[PET-MAD-S 1.6 (machine-learned potential)] monoclinic Ba3Sr3Mg2 (C2/m): mean atomic volume = 50.4 A^3/atom
[MACE-MPA-0 (machine-learned potential)] orthorhombic Sr3PtAlIn2Sn2 (Amm2): mean atomic volume = 27.5 A^3/atom
[r2SCAN] tetragonal HfTiTaPd (P4mm): mean atomic volume = 17.6 A^3/atom
[MACE-MPA-0 (machine-learned potential)] orthorhombic Ti5Ru6As (Immm): mean atomic volume = 14.3 A^3/atom
[PBEsol] orthorhombic La2Ru2Zn (Immm): mean atomic volume = 20.7 A^3/atom
[HISS] cubic NaSr4B3N6 (Im-3m): mean atomic volume = 15.2 A^3/atom [experiment: volume = 15.48 Å³/atom (diffraction)]
[MS1] orthorhombic CsPS3 (Immm): mean atomic volume = 33.8 A^3/atom
[PBEsol] tetragonal Ti3RhPt2 (P4/mmm): mean atomic volume = 14.8 A^3/atom
[r2SCAN] Zr3Mo2 (I4/mmm): mean atomic volume = 19.7 A^3/atom
[MACE-MPA-0 (machine-learned potential)] tetragonal Pd4Ag5 (I4/mmm): mean atomic volume = 16.7 A^3/atom
[PBEsol] trigonal RbLi2AcBi2 (P-3m1): mean atomic volume = 32.6 A^3/atom
[r2SCAN+rVV10] tetragonal V3Ru4Ni (I4/mmm): mean atomic volume = 12.9 A^3/atom
[MS2] tetragonal Mg2PdIn (P4/mmm): mean atomic volume = 18.3 A^3/atom
[MACE-MPA-0 (machine-learned potential)] Y6Al2O (Fm-3m): mean atomic volume = 24.8 A^3/atom
[r2SCAN] monoclinic Sr4Cu2Al3 (C2/m): mean atomic volume = 28.3 A^3/atom
[EAM (force field)] orthorhombic Fe2CoNi3 (Cmmm): mean atomic volume = 11.2 A^3/atom
[PET-OMat-S (machine-learned potential)] rhombohedral Pt7Ag6 (R-3m): mean atomic volume = 17.5 A^3/atom
[PET-MAD-S 1.6 (machine-learned potential)] cubic SiSn (I213): mean atomic volume = 24.4 A^3/atom
[PBEsol] tetragonal MnFeAl4 (P4/mmm): mean atomic volume = 12.7 A^3/atom
[PBEsol] monoclinic Ba4Au3 (C2/m): mean atomic volume = 39.8 A^3/atom
[r2SCAN+rVV10] Pb2Sn2S3Te (P-1): mean atomic volume = 26.9 A^3/atom
[PBEsol] sanmartinite (ZnWO4): mean atomic volume = 11.0 A^3/atom [experiment: volume = 11.07 Å³/atom (293 K, diffraction)]
[PBEsol] orthorhombic LaPtSi2 (Cmcm): mean atomic volume = 19.2 A^3/atom
[rev-vdW-DF2] monoclinic Bi5SbTe4S5 (Cm): mean atomic volume = 29.8 A^3/atom
[PET-OMAD-S (machine-learned potential)] orthorhombic In3S4 (Cmmm): mean atomic volume = 22.3 A^3/atom [experiment: In3S4 (Fd-3m): volume = 22.02 Å³/atom (diffraction)]
[PBEsol] tetragonal Mg2Sc2Zr (I4/mmm): mean atomic volume = 22.8 A^3/atom
[LDA] rhombohedral KO3Br (R3m): mean atomic volume = 15.2 A^3/atom [experiment: volume = 16.95 Å³/atom (diffraction)]
[PET-OMat-S (machine-learned potential)] tetragonal HfCo2Al5 (I4/mmm): mean atomic volume = 14.4 A^3/atom
[MEAM (force field)] WNi3 (I4/mmm): mean atomic volume = 11.8 A^3/atom
[HISS] FeCuSb2Te2 (Pmc21) (remark: not the ground state): mean atomic volume = 29.2 A^3/atom
[SCAN+rVV10] tetragonal NiO (I4/mmm): mean atomic volume = 9.1 A^3/atom [experiment: NiO (Fm-3m): volume = 9.12 Å³/atom (diffraction)]
[PET-OMAD-S (machine-learned potential)] hexagonal Cd3SSe2 (P63mc): mean atomic volume = 27.0 A^3/atom